DFT results

Task: estimate the HSE06@PBE result for rutile MgF2 (P42/mnm) (+1% biaxial strain in the (001) plane, other dimensions held).
Answer: calculated band gap 9.22 eV
Experimentally, unstrained MgF2 (P42/mnm) has a band gap of 12.4 eV (reflectance).

Task: estimate the HSE06 hybrid DFT result for Ba2ScTaO6 (P4/mmm).
Answer: calculated band gap 2.37 eV
Experiment gives Ba2ScTaO6 (Fm-3m) a band gap of 4.66 eV (powder, diffuse reflectance).

Q: What does DFT-LDA give for SnZnS2 (P-6m2)?
A: The calculated band gap is 1.14 eV.

Q: What does r²SCAN+D3(BJ) give for InGaN2 (Cm) (-1.5% uniaxial strain along [001])?
A: The calculated band gap is 0.88 eV.
In the lab, In0.5Ga0.5N (alloy, wurtzite, P63mc) shows a band gap of 1.75 eV (film, 295 K, optical absorption).